With r²SCAN+D3(BJ), we obtain for germanium replacing sulfur in beta-gallium(II) sulfide in P63/mmc (on 1 of 16 sublattice sites) a calculated largest eigenvalue gap in the neighborhood of the Fermi level of 0.551 eV and a calculated electronic gap between occupied and empty levels of 0.311 eV. In the lab, undoped GaS (layered hexagonal, P63/mmc) shows a band gap of 2.52 eV (photoconductivity spectroscopy).